Q: What does DFT (r2SCAN) give for O1 Zn12 Zr12 (No. 216) (no spin)?
A: The volume is 17 Å³/atom.

Q: What does r2SCAN+rVV10 give for a rhenium dioxide trifluoride(111) slab (No. 64)?
A: The surface energy is 0.1 J/m2.

Q: What does r2SCAN+rVV10 give for As1 Ni2 Te2 (No. 194)?
A: The shear modulus is 15 GPa and the Young's modulus is 40 GPa.

Q: What does DFT (r2SCAN) give for Ag5 O6 Pb2 (No. 162)?
A: The net moment is 0.0 μB/atom.

Q: What does DFT (r2SCAN) give for a titanium(210) slab (No. 213) (remark: perhaps lowered by a distortion)?
A: The surface energy is 1.9 J/m2.
In experiments on Ti (phase not stated), the mean surface energy is 1.69 J/m² (at melting point).

Task: estimate the DFT (r2SCAN) result for Sc3PbS (Cmcm).
Answer: net moment 0.0 μB/atom

Task: estimate the DFT (r2SCAN) result for Co3 Mn1 Si4 (No. 146).
Answer: elongation of the equilibrium shape 1, flatness of the equilibrium shape 1.06, mean surface energy of the equilibrium shape 1.987 J/m², formation energy of a 5 nm particle -0.248 eV per atom and sphericity of the equilibrium shape 0.96

Task: estimate the r2SCAN+rVV10 result for In15 Mn1 S8 Se16 (No. 1) (remark: the magnetic order is undecided).
Answer: net moment 0.1 μB/atom

Task: estimate the hybrid DFT (HSE06) result for Fe2GeO5 (P-1).
Answer: computed least direct gap 3.25 eV and computed band gap with spin-orbit coupling 2.95 eV

Q: What does DFT (r2SCAN) give for Br4 Ca1 Cs2 (No. 139)?
A: The volume is 42 Å³/atom.

Task: estimate the DFT (r2SCAN) result for Dy1 Ge1 Rh1 (No. 62).
Answer: shear modulus 59 GPa and Young's modulus 154 GPa

Task: estimate the r2SCAN+U result for silver manganese phosphate (No. 2).
Answer: shear modulus 28 GPa and Young's modulus 76 GPa

Q: What does the Hubbard-I limit (on PBEsol, with multiplets scaled to measurement) give for Ga1 O6 Sm3 (No. 36)?
A: The f ion's valence in the Hubbard-I limit is 3 and the energy to bring an electron from the filled bands into the f shell, in the Hubbard-I limit is 4.5 eV.

Task: estimate the r2SCAN with independent particles and HSE06's gap result for Cs2Ag2ZrTe4 (C222) (gap: HSE06, wavelength: 589, thickness: 500).
Answer: spread of the onset of absorption between polarisations 0.34 eV, absorption coefficient at 589 nm 0.00 per μm, limiting solar efficiency of a film 500 nm thick 10.6 % and electronic permittivity by independent particles 6.46

Task: estimate the hybrid DFT (HSE06) result for tristrontium aluminate (No. 14).
Answer: computed band gap 5.6 eV
In the lab, Sr3Al2O6 (Pa-3) shows a band gap of 6.3 eV.

Q: What does DFT (r2SCAN) give for Si6 Ti1 V2 (No. 21)?
A: The energy of formation is -0.5 eV/atom.

Q: What does r2SCAN+rVV10 give for the (111) surface of In5Bi2Te (I4/mcm)?
A: The work function is 4.2 eV.

Task: estimate the DD-r2SCANH with spin-orbit coupling result for magnesium tantalate (No. 60).
Answer: excess of the least direct gap over the band gap by DD-r2SCANH 0.07 eV

Q: What does DFT (r2SCAN) give for F(i) in η-Ta2N3 (remark: with one N atom pushed out of its site)?
A: The volume that one added F atom takes up is 15.9 Å³.

Task: estimate the DFT (r2SCAN) result for CdGe2O5 (P-1).
Answer: shear modulus 64 GPa and Young's modulus 167 GPa

Q: What does r2SCAN+rVV10 give for F1 In16 O24 (No. 148) (no spin)?
A: The volume is 13 Å³/atom.

Task: estimate the DFT (r2SCAN) result for neutral V(O) in K1 Mn1 O6 W1 Y1 (No. 4).
Answer: change of the net moment by a vacancy 0.00 μB

Q: What does r2SCAN+rVV10 give for Mn1 Pd1 Te4 (No. 12)?
A: The largest atomic moment is 3.70 μB, the magnetisation is 0.00 T, the size of the spin polarisation at Fermi level is 0.00 % and the lead of parallel spins over the best other order is -7 meV per magnetic atom.

Task: estimate the hybrid DFT (HSE06) result for PbBe35(CN2)36 (I-42m).
Answer: computed band gap with spin-orbit coupling 3.95 eV